Computed values

Compound; Space group; Theory; Volume [Å³ per atom]; observed
SrCa4La3; Im-3m, cubic; PET-OMAD-S (machine-learned potential); 39.0; -
Bi5Si3; Pm-3m, cubic; r²SCAN; 27.8; -
B1 aluminium nitride; -; GGA-PBEsol; 8.3; AlN (P63mc): volume = 10.43 Å³/atom (diffraction)
CrPtTe2; P-3m1, trigonal; PET-OMat-S (machine-learned potential); 21.9; -
MgCd2O3; P3m1, trigonal; r²SCAN; 14.7; -
Ta2O5 (tantalum(V) oxide); Pmmn, orthorhombic; PET-MAD-S 1.6 (machine-learned potential); 13.8; Ta2O5 (Pmmm): volume = 12.73 Å³/atom (diffraction)
ordered Ga0.5Al0.5P; Pmc2_1, orthorhombic; MACE-MPA-0 (machine-learned potential); 20.9; -
ZrPt2Se3Te3; Cm, monoclinic; rev-vdW-DF2; 24.9; -
SnO2; P3221; GGA-PBE; 17.5; SnO2 (P42/mnm): volume = 11.92 Å³/atom (diffraction)
SnGe3S7Se; P3m1, trigonal; PET-OMAD-S+D3(BJ) (machine-learned potential); 19.2; -
ZrTaC2; P4/mmm, tetragonal; PET-OMAD-S (machine-learned potential); 11.7; -
Bi2Sb2Se3Te3; Pm, monoclinic; PET-OMat-S+D3(BJ) (machine-learned potential); 30.2; -
Pt2Mo-type VNi2; -; GGA-PBE; 11.5; volume = 11.57 Å³/atom (diffraction)
AgAl; R-3m, rhombohedral; EAM (force field); 16.7; volume = 17.18 Å³/atom (diffraction)
NiFe; C2/m, monoclinic; PET-OMat-S (machine-learned potential); 11.2; NiFe (P4/mmm): volume = 11.49 Å³/atom (diffraction)
TiVGe4; F222, orthorhombic; r²SCAN; 15.1; -